chalcopyrite AgInTe2, (1 1 0) surface plane, 9.1 Å film | revTPSS | ionization energy: 5.2 eV
r-BN (R3m), sheet, 1 layer | rev-vdW-DF2 | ionization energy: 6.0 eV
cubic InP (F-43m), (1 1 0) surface plane, 4.2 Å film | DFT (LDA) | ionization energy: 5.4 eV; vs experimental value: ionisation energy = 5.77 eV (single crystal, (110) face, 1x1 surface)
rutile F2Zn, (0 0 1) surface plane, 4.7 Å film | DFT (LDA) | ionization energy: 7.7 eV
C6LiNa5 (Imm2), (0 1 0) surface plane, 6.1 Å film | DFT-PBEsol | ionization energy: 4.6 eV
rucklidgeite (PbBi2Te4) (R-3m), sheet, 1 layer | rev-vdW-DF2 | ionization energy: 5.6 eV
orthorhombic GeS (Pnma), sheet, 2 layers | DFT-r2SCAN | ionization energy: 5.1 eV; vs experimental value: GeS (orthorhombic (GeS-type, Pnma)): ionisation energy = 5.7 eV (photoemission)
ordered Sc0.5In0.5N (Pmmn), (0 1 0) surface plane, 4.6 Å film | rev-vdW-DF2 | ionization energy: 4.3 eV
chalcostibite CuSbS2 (Pnma), (100) surface, 15.0 Å film | DFT-HSE06 | ionization energy: 5.6 eV; vs experimental value: CuSbS2 (Pnma): ionisation energy = 4.98 eV (surface cleaned in vacuo, no thermal treatment, Sb- and S-rich surface, XPS)
Te2W, two-dimensional (2D) nanosheet, under +1% of biaxial strain in its plane | DFT (LDA) | ionization energy: 5.0 eV
ordered Cd0.5Zn0.5Te (P3m1), (11-20) surface plane, 4.5 Å film | HSE06@PBE | ionization energy: 6.1 eV
Bi2GeS2Te2 (R3m), two-dimensional (2D) nanosheet, 1 layer | rev-vdW-DF2 (remark: doubtful) | ionization energy: 5.5 eV
Al4P3As (R3m), (11-20) surface, 9.8 Å film | PBE+D3 | ionization energy: 5.5 eV
rh-In2O3, (0001) surface plane, 9.8 Å film | PBE+D3 | ionization energy: 6.4 eV; vs experimental value: In2O3 (Ia-3): ionisation energy = 8.15 eV
PtSe4Zr, two-dimensional (2D) nanosheet | DFT-PBEsol | ionization energy: 5.0 eV
wurtzite GaN (P63mc), (10-10) surface, 11.2 Å film | DFT-PBE | ionization energy: 5.7 eV; vs experimental value: GaN (P63mc): ionisation energy = 7.5 eV (p-type; sum of electron affinity and band gap)
cubic NSc, (0 0 1) surface plane, 9.0 Å film | DFT-PBE | ionization energy: 3.5 eV
O4ScTa (P-1), (0 1 0) surface plane, 10.2 Å film | revTPSS | ionization energy: 3.5 eV
ordered AlP0.5Sb0.5 (R3m), (11-20) surface plane, 4.1 Å film | WC | ionization energy: 5.4 eV
IIn (Cmcm), (0 0 1) surface plane, 11.7 Å film | HSE06@PBE | ionization energy: 5.7 eV
rutile SnO2 (P42/mnm), (100) surface, 7.2 Å film | DFT-PBEsol | ionization energy: 8.0 eV; vs experimental value: SnO2 (P42/mnm): ionisation energy = 8.6 eV
ordered Ge0.5Si0.5O2 (Pc), (0 1 0) surface plane, 15.3 Å film | PBE+D3 | ionization energy: 6.7 eV
Cd3HgZnTe5 (Cm), (010) surface, 4.5 Å film | HSE06@PBE | ionization energy: 5.7 eV
BiLaOS2 (P4/nmm), two-dimensional (2D) nanosheet, 1 layer | r²SCAN+D3(BJ) | ionization energy: 5.3 eV
ordered GaP0.6As0.4 (R3m), (11-20) surface plane, 7.9 Å film | PBE0 | ionization energy: 6.0 eV
AlO3Sc (R3c), (11-20) surface plane, 10.2 Å film | DFT (LDA) | ionization energy: 7.0 eV
β-cristobalite O2Si (I-42d), (1 1 0) surface plane, 7.1 Å film | DFT-PBEsol | ionization energy: 8.1 eV; vs experimental value: O2Si (amorphous): ionisation energy = 9.4 eV
ordered W0.5Mo0.5Se0.5Te1.5 (Pm), two-dimensional (2D) nanosheet, 2 layers | PBE0@PBE (remark: doubtful) | ionization energy: 5.5 eV
N3Sc2Y (Immm), (0 1 0) surface plane, 4.7 Å film | DFT-HSE06 | ionization energy: 3.7 eV
BaCuGaP2 (I-4m2), (100) surface, 4.0 Å film | DFT-PBE | ionization energy: 3.8 eV
zinc-blende GaP (F-43m), (1 1 0) surface plane, 3.8 Å film | DFT-r2SCAN | ionization energy: 5.8 eV; vs experimental value: ionisation energy = 5.95 eV ((110) face)
Bi2O2Se (I4/mmm), (101) surface, 11.1 Å film | HSE06+D3(BJ) | ionization energy: 5.1 eV; vs experimental value: Bi2O2Se (I4/mmm): ionisation energy = 5.1 eV (n-type, valence band level)